fluorite-type CoSi2 [Fm-3m], -1% [001] uniaxial strain; r2SCAN; volume: 12.5 Å³ per atom [experiment: unstrained CoSi2 (Fm-3m): volume 12.87 Å³/atom (diffraction)]